First-principles data

* Ca₃Cl₃S₂SeTl₃ [Cm, no. 8], uniaxial [100] strain of -1%: DD-r²SCANH calculated Eg^dir 4.259 eV
* MgCdZn2O4 [Pmm2]: DD-RSH-CAM calculated Eg^dir 3.653 eV
* ordered Al₀.₅Ga₀.₅SbO₄ [P2, no. 3]: AM05 calculated Eg^dir 1.961 eV
* ordered Mg₀.₅Zn₀.₅O [Pmmn, no. 59], at p = 4 GPa: HSE calculated Eg^dir 4.926 eV; vs measured: Mg0.5Zn0.5O (alloy, P63mc): band gap = 4.5 eV (film)
* BrGaHg [P3m1, no. 156]: HSE12 calculated Eg^dir 2.159 eV
* CdGaSbSe [R3m, no. 160], biaxially strained by -1% in the (0001) plane: HSE calculated Eg^dir 0.885 eV, strain energy 2.214 meV/atom, average in-plane stress (tensile positive) -1.098 GPa
* ordered LiTaSe₀.₅S₁.₅ [P3m1, no. 156], +1.5% strain along [1-100], no Poisson relaxation: HSE calculated Eg^dir 1.630 eV
* Cu₂S₄SnZn [I-4, no. 82], uniaxial [001] strain of +2%: evGW0@r²SCAN calculated Eg^dir 1.020 eV